Computed values

Task: estimate the r2SCAN+rVV10 result for rhombohedral TaSe [R3̄m].
Answer: B0 59 GPa

Task: estimate the a hybrid's calculation of manganese's light (HSE06 ΔSCF on r2SCAN+U's structure, scaled to measurement) result for NaCl-type MgSe.
Answer: Mn²⁺ emission energy 1.904 eV

Q: What does vdW-DF3-opt2 give for monoclinic AlGa₂Te₃ [C2/m]?
A: The vacuum level difference across the freestanding monolayer is 0.00 eV.

Task: estimate the r²SCAN result for cubic Co₇Ti [Fm3̄m].
Answer: ΔEf -0.1 eV/atom

Q: What does HSE give for B20 RhSi [P213]?
A: The calculated energy band gap is 0.0 eV.

Task: estimate the r2SCANh result for triclinic In₃CuSe₅ [P1].
Answer: net magnetic moment μ 0.0 Bohr magnetons per atom

Q: What does GGA-PBEsol give for the (113) tetragonal Mg₄BaSi₃ surface [P4/mmm]?
A: The specific surface energy is 0.9 J/m^2.

Task: estimate the r²SCAN result for the (100) orthorhombic Nb₂N₃ surface [Pnma].
Answer: E_vac − EF 5.4 eV

Q: What does r2SCAN+rVV10 give for cubic In₆PtGe₂O₉ [Fm3̄m]?
A: The crystal density is 7.64 g/cc, the E_hull (compound itself excluded from the hull) is -25 meV atom⁻¹ and the E_coh is 4.77 eV/atom.

Q: What does r2SCAN+U, scaled to measurement give for orthorhombic VMg₂BiO₆ [Cmcm]?
A: The Mn²⁺ emission energy (r2SCAN+U) is 1.58 eV.

Q: What does r²SCAN give for a neutral missing nitrogen atom (VN) in monoclinic Hf₅N₄ [C2/m]?
A: The total magnetic moment change ΔM upon vacancy formation is 0.00 Bohr magnetons.

Q: What does r²SCAN give for the (116) tetragonal AlGa₂P₃ surface [I4̄m2]?
A: The specific surface energy is 1.0 J/m^2.

Q: What does r²SCAN give for hexagonal Al₆Ti₂₄BC₁₈ [P6̄2m] (NM calculation)?
A: The calculated energy band gap is 0.0 eV.

Q: What does r²SCAN give for the (100) monoclinic Fe₂Mn₅ surface [C2/c]?
A: The specific surface energy is 1.9 J/m^2.

Task: estimate the RPBE result for the (11-2) surface of Rh7Sn3 [C2/m] (remark: on (11−2), next to Rh).
Answer: RPBE activation energy for H₂O dissociation from the gas phase 0.83 eV, ΔE‡(H₂O* dissociation, RPBE) 0.95 eV and RPBE energy of the H₂O dissociation transition state relative to the gas-phase molecule and clean surface 0.833 eV

Q: What does HSE give for orthorhombic HfK₂Se₃ [Cmc2₁]?
A: The calculated direct band gap is 2.43 eV and the bandgap calculated with spin–orbit coupling (SOC) is 2.41 eV.

Q: What does r2SCAN+U give for monoclinic Ru₃Mg₂O₈ [C2/m]?
A: The V/N is 11 Å3/atom.

Q: What does r²SCAN give for monoclinic NbMg₂N₃ [C2/c]?
A: The V/N is 12 Å3/atom.

Task: estimate the r²SCAN result for orthorhombic NdLiGeO₄ [Pbcn].
Answer: G 69 GPa and modulus of elasticity in tension 178 GPa

Q: What does r2SCAN+rVV10 give for the (001) monoclinic CdAg₂GeSe₃S surface [Cm]?
A: The electron affinity Eea calculated with a semilocal XC functional is 4.62 eV and the semilocal ionization energy is 5.13 eV.

Q: What does HSE give for monoclinic ordered Sb₂Te₂.₅S₀.₅ [Cm]?
A: The calculated energy band gap is 0.4 eV.

Task: estimate the r²SCAN result for the (011) orthorhombic GaNb₃C surface [Cmcm].
Answer: E_vac − EF 4.0 eV

Q: What does r²SCAN give for orthorhombic GdAsTe [Pnma]?
A: The ΔEf is -1.4 eV/atom.

Task: estimate the RPA, on RPBE's structures result for the (021) monoclinic Zr₆N₅ surface [C2/m].
Answer: CO adsorption energy (RPA) -2.26 eV

Task: estimate the HSE result for monoclinic HgBiO₂Cl [P2₁/m].
Answer: calculated direct band gap 3.27 eV

Q: What does r²SCAN give for trigonal AlPrGe₂ [P3̄m1]?
A: The ΔEf is -0.6 eV/atom.

Q: What does r²SCAN give for pyrite-type NiS2 [Pa-3]?
A: The calculated energy band gap is 0.6 eV.
When it is measured, the band gap is 0.3 eV (cubic pyrite, 300 K, optical studies).

Q: What does RPBE give for the (110) orthorhombic Ir₂Co surface [Immm]?
A: The H adsorption energy (RPBE) is -0.38 eV, the S adsorption energy (RPBE) is -1.78 eV and the RPBE adsorption energy difference E_ads(H) − E_ads(S) is 1.40 eV.

Q: What does the study of adsorption in HSE06+D4 (starting from r2SCAN's structures) give for the (111̄) monoclinic LaAsO₃ surface [P2₁/m]?
A: The OH adsorption energy (HSE06+D4) is 1.71 eV.

Task: estimate the r2SCAN0 result for triclinic Hf₇BaAsO₁₆ [P1].
Answer: calculated direct band gap 4.62 eV, crystal density 8.94 g/cc and E_hull (compound itself excluded from the hull) 133 meV atom⁻¹

Q: What does RPBE give for Hf5TaC6 [C2/m]?
A: The O adsorption energy (RPBE) is 0.154 eV.

Q: What does r²SCAN give for the (111) Ir surface?
A: The r²SCAN adsorption energy of H₂O is -0.45 eV.